Computed values

revPBE run on alpha-Sm (space group R-3m) finished: lattice parameter a = 3.699 angstrom, unit-cell parameter c = 26.633 angstrom; vs experiment: a = 3.629, c = 26.207 Å (αSm type (rhombohedral), 297 K)
HSE run on Li2In2GeSe6 (space group Cc) finished: calculated electronic band gap = 2.2 eV; vs experiment: band gap 2.3 eV
vdW-DF2 run on triclinic copper tungstate finished: lattice parameter a = 4.881 angstrom, b = 5.025 angstrom, unit-cell parameter c = 6.145 angstrom, α = 87.38 °, interaxial angle β = 80.35 °, unit-cell parameter γ = 86.02 °; vs experiment: a = 4.709, b = 5.845, c = 4.884 Å (triclinic cuproscheelite, powder x-ray diffraction, on the paper's own axes)
MS2 run on Mo5Ge3 (space group P63/mcm) finished: heat of formation = -0.1 eV/atom
SCAN run on zircon-type holmium orthovanadate finished: B0 = 149 GPa; vs experiment: bulk modulus 143 GPa (powder, high-pressure X-ray diffraction in argon)
HSEsol run on frankdicksonite (barium fluoride) finished: highest zone-center phonon frequency with LO-TO splitting = 347 cm^-1, LO(Γ) frequency = 347 cm^-1; vs experiment: zone-centre LO phonon 338 cm⁻¹ (fluorite, F1u mode, infrared)
r2SCANh run on CsNO3 (space group P31) finished: average volume per atom = 17 A^3/atom; vs experiment: volume 18.00 Å³/atom (diffraction)
LDA run on LuCd4O10B3 (space group Cm) finished: heat of formation = -2.3 eV/atom
HSEsol run on titanium tetrachloride (space group P21/c) finished: calculated Eg (direct) = 4.94 eV
GGA-PBEsol run on DyFeO3 (space group Pnma) finished: ion-clamped dielectric constant = 15.3
PBE0 run on wurtzite zinc oxide (remark: the highest of several in any direction) finished: LO(Γ) frequency = 588 cm^-1; vs experiment: zone-centre LO phonon 588 cm⁻¹ (wurtzite, 298 K, E1, Raman)
revTPSS run on perovskite neodymium scandate finished: B0 = 168 GPa
r2SCAN+D4 run on lutetium nickel borocarbide (space group I4/mmm) finished: B0 = 208 GPa
optB88-vdW run on Zn2MoO7Se (space group P21) finished: lattice parameter a = 5.175 angstrom, b = 8.361 angstrom, unit-cell parameter c = 7.279 angstrom, interaxial angle β = 99.03 °
rVV10 run on wurtzite-stannite MgCu2SiS4 finished: average volume per atom = 19 A^3/atom; vs experiment: volume 18.83 Å³/atom (293 K, diffraction)
LDA run on lead germanate (space group P3) finished: calculated electronic band gap = 2.3 eV; vs experiment: band gap 3.2 eV (single crystal, approximate)
revTPSS run on cubic Laves phase Zn2Zr finished: average volume per atom = 16 A^3/atom; vs experiment: volume 16.86 Å³/atom (diffraction)
r2SCANh run on alpha-BiB3O6 (space group C2) finished: average volume per atom = 11 A^3/atom; vs experiment: volume 11.13 Å³/atom (diffraction)
r2SCAN+D4 run on Heusler Mn2VAl (space group Fm-3m) finished: average volume per atom = 14 A^3/atom
GGA-PBE run on cubic sodium chlorate finished: average volume per atom = 15 A^3/atom; vs experiment: volume 14.24 Å³/atom (diffraction)
PBE+D3 run on α-cobalt(II) iodide (space group P-3m1) finished: spin moment of cobalt = 1.18 μB
PBE+U run on V4KO10 (space group Cmcm) finished: net magnetization = 0.1 μ_B/atom
HSEsol run on EuZn2P2 (space group P-3m1) finished: average volume per atom = 20 A^3/atom
QSGW run on alpha-sodium antimony disulfide, at the r2SCAN geometry finished: calculated Eg (direct) = 2.31 eV; vs experiment: NaSbS2 (alloy, Fm-3m): smallest direct gap 2.0 eV (film, optical absorption)
OFR2 run on Mn3Si (space group Fm-3m) finished: heat of formation = -0.3 eV/atom; vs experiment: formation enthalpy -103 kJ/mol (298 K)
HSE run on CdCeCsSe3 (space group Cmcm) finished: calculated electronic band gap = 3.1 eV; vs experiment: band gap 2.4 eV (orthorhombic)
r2SCANh run on VMg2BiO6 (space group Pnma) finished: εs = 12
BLYP run on wulfenite (lead molybdate) (space group I41/a) finished: B0 = 60 GPa; vs experiment: bulk modulus 64 GPa (scheelite, 298 K, isothermal, K' fixed at 4, high-pressure X-ray diffraction)
LAK run on potassium hexafluoroyttrate (space group P21/c) finished: average volume per atom = 18 A^3/atom
PET-MAD (a learned potential that was trained on r2SCAN), at its own relaxed structure and not DFT's run on Ga3Nb5 (space group I4/mcm) finished: average volume per atom = 17 A^3/atom; vs experiment: volume 16.78 Å³/atom (diffraction)
PBE+U run on chromium(III) oxychloride (space group Pmmn) finished: lattice parameter a = 3.231 angstrom, b = 3.911 angstrom, unit-cell parameter c = 8.803 angstrom; vs experiment: a = 3.179 Å (on the paper's own axes)
BEEF-vdW run on cubic lanthanum oxide (space group Ia-3) finished: calculated Eg (direct) = 3.74 eV; vs experiment: La2O3 (C-form, Ia-3): optical gap 5.6 eV (film, onset of strong absorption, UV absorption edge)